## famatinite Cu3SbS4 (space group I-42m), +1% uniaxial strain along [001]
PET-OMAD-S (machine-learned potential) results
mean atomic volume: 19.0 A^3/atom
measured: unstrained Cu3SbS4 (I-42m): volume 19.49 Å³/atom (diffraction)